Formula	Space group	System	Theory	Remark	Result	lab value
La2CoSiGe	Cm	-	DFT (r2SCAN)	-	theoretical band gap 0.00 eV	-
ScNbRuIn	P4mm, #99	+1.6% axial strain in the [100] direction	DFT-PBEsol	-	volume 18.3 Å³/atom	-
Pt₅NiZn₄	P4/mmm, #123	-	PBEsol+DMFT	-	largest lasting moment of a d shell in the paramagnet 0.474 μB; largest instantaneous moment of a d shell 1.044 μB; mass enhancement of the quasiparticles 1.673	-
Pb₃ZnSnS₅	R3m, #160	in the unit cell of Pb₃CdSnS₅	hybrid DFT (HSE06)	-	theoretical band gap 0.99 eV	-
CS2	P42/mnm	+1.5% biaxial strain in the (001) plane	DFT (LDA)	-	lowest optical phonon at the zone centre (negative if imaginary) 40.06 cm⁻¹	-
Pb₃SnSe₂Te₂	P4/mmm, #123	+0.75% axial strain in the [110] direction	DFT (r2SCAN)	-	lattice constant a 4.479 Å; lattice constant c 12.71 Å; density 7.516 g/cm³; mean distance to the nearest neighbour 3.141 Å; shortest distance from Te to its first shell of neighbours 3.154 Å; longest distance from Te to its first shell of neighbours 3.187 Å	-
Pd₂AuTe₆	P3̄1m, #162	-2.4% (0001) biaxial strain	r²SCAN-L	doubtful	density of states within about 0.2 eV of the Fermi level 0.532 states/eV per atom	-
ScVB₂O₆	R3̄, #148	-	hybrid DFT (HSE06)	-	formation energy -2.93 eV/atom	-
CH₆BF₄N₃	R3m, #160	at 6 GPa	HSE06+D3	-	lattice constant a 7.156 Å; lattice constant c 7.482 Å; density 2.205 g/cm³; mean distance to the nearest neighbour 1.155 Å; shortest distance from F to its first shell of neighbours 1.379 Å; longest distance from F to its first shell of neighbours 1.401 Å	CH6BF4N3 (R3m) at ambient pressure: a = 7.452, c = 9.105 Å (diffraction)
Sr₂UMgO₆	Fm3̄m, #225	-	PET-OMat-S (machine-learned potential)	-	shear modulus (Hill average) 55.30 GPa; Young's modulus (Hill average) 142.1 GPa; elastic constant C11 187.4 GPa; elastic constant C12 71.69 GPa; elastic constant C44 53.65 GPa; Poisson's ratio (Hill average) 0.285	-
Ir3Pd5	P4/mmm	-	SevenNet-l3i5 (machine-learned potential)	without LO-TO splitting	highest zone-center phonon frequency 194 cm-1	-
CuAl₈	I4/mmm, #139	-	PET-OMat-S (machine-learned potential)	-	formation energy -0.02 eV/atom	-
Zr₂TiAg₃	P4/mmm, #123	in the unit cell of Zr₂TiZn₃	WC	-	net magnetic moment 0.15 μB/atom	-
BaCaPb	P4/nmm, #129	-	HISS	-	bulk modulus 27 GPa	-
TiSeO₅	C2/c, #15	-	DFT (r2SCAN)	-	density 3.642 g/cm³; mean distance to the nearest neighbour 1.704 Å; lattice constant a 6.838 Å; lattice constant b 8.537 Å; lattice constant c 7.085 Å; β of the conventional cell 114.2 °	-
CClN	I4mm	at 3 GPa	HSE06+D3	-	theoretical band gap 6.24 eV	-
C4H6N2Te2Ge	Pmmn	-	r²SCAN+D3(BJ)	-	volume 16.4 Å³/atom	-
marcasite rhodium dinitride	-	+1.6% axial strain in the [010] direction	DFT (r2SCAN)	-	lattice constant a 4.005 Å; lattice constant b 4.946 Å; lattice constant c 2.818 Å; density 7.791 g/cm³; mean distance to the nearest neighbour 1.571 Å; shortest distance from N to its first shell of neighbours 1.304 Å	RhN2 (Pnnm): a = 3.982, b = 4.858, c = 2.834 Å (on the paper's own axes)
Ti₅Rh₄Al	P4/mmm, #123	-	r²SCAN+rVV10	-	formation energy -0.69 eV/atom	-
SrSnTi₂O₆	R3, #146	in the unit cell of SrSnHf₂O₆	MACE-MPA-0 (machine-learned potential)	-	elastic constant C11 90.50 GPa; elastic constant C12 56.12 GPa; elastic constant C13 2.44 GPa; elastic constant C33 -28.55 GPa; elastic constant C44 9.54 GPa	-
ZnHfNbC	P2/m, #10	in the unit cell of MgHfNbC	DFT-PBEsol	-	bulk modulus 80 GPa	-
C₄H₆N₆O₃	C2/c, #15	+2.4% (001) biaxial strain, out-of-plane dimension fixed	DFT (r2SCAN)	-	theoretical smallest direct gap 2.568 eV	-
Mn₄P₃	C2/m, #12	at 3 GPa	DFT (r2SCAN)	-	longest distance from Mn to its first shell of neighbours 2.559 Å; change in volume -6.071 %	-
UNi₂P₂O₁₀	P1̄, #2	-	PBEsol+SOC	-	net magnetic moment 0.00 μB/atom	-